Calculated properties

Task: estimate the r²SCAN+D3(BJ) result for demicheleite-(I) (BiSI) (ε_[100] = -4.5%, uniaxial).
Answer: volume 30.5 Å³/atom
In the lab, unstrained BiSI (Pnma) shows a volume of 29.62 Å³/atom (diffraction).

Q: What does PBE+U give for FeAl2O4 [I41/amd]?
A: The net magnetic moment is 0.00 μB/atom.

Q: What does PBEsol give for Bi2RuFeO6 [R3] (ε_[0001] = -1.6%, uniaxial)?
A: The density of states within about 0.2 eV of the Fermi level is 0.689 states/eV per atom, the spin polarisation near the Fermi level is 12.00 % and the largest spin moment on one atom is 3.586 μB.

Task: estimate the PBEsol result for ordered Hf0.5Ti0.5N [P-6m2] (remark: without LO-TO splitting).
Answer: highest zone-center phonon frequency 687 cm-1

Task: estimate the r2SCAN result for hexagonal close-packed Zn.
Answer: density of states within about 0.2 eV of the Fermi level 0.169 states/eV per atom and mean Fermi velocity 15.00 10⁵ m/s

Task: estimate the PBE result for Fe6Co2PtNi3 [Pm] (+2.4% biaxial strain in the (001) plane, other dimensions held).
Answer: mean distance to the nearest neighbour 2.530 Å, shortest distance from Fe to its first shell of neighbours 2.502 Å and longest distance from Fe to its first shell of neighbours 2.720 Å

Q: What does PBE give for LiMnPO4 [Fdd2] (remark: not the ground state)?
A: The volume is 11.0 Å³/atom.
As measured, LiMnPO4 (Pnma) has a volume of 10.81 Å³/atom (diffraction).

Q: What does PET-OMat-S (machine-learned potential) give for La2ScTiO6 [P4/mmm]?
A: The volume is 13.0 Å³/atom.

Task: estimate the PBE result for RbAlO2 [Fd-3m] (+3% biaxial strain parallel to (110)).
Answer: volume 17.4 Å³/atom
Experiment gives unstrained RbAlO2 (Fd-3m) a volume of 15.47 Å³/atom (diffraction).

Q: What does LDA give for MnCoPt6 [P4/mmm] (+6.75% shear strain between [001] and [100])?
A: The calculated band gap is 0.00 eV.

Q: What does PET-OMAD-S (machine-learned potential) give for Tl2TaNbS5O [Pmmm] (2 GPa)?
A: The volume is 20.3 Å³/atom.

Q: What does PBE give for CuGaSTe [I212121] (-1.6% biaxial strain parallel to (010))?
A: The longest distance from Te to its first shell of neighbours is 2.612 Å and the strain normal to the (010) plane is 1.830 %.